Experiment gives ThNF (R-3m) a band gap of 3.0 eV (approximate experimental value). With HSE06, we obtain for ThNF (R-3m) a computed band gap of 3.29 eV.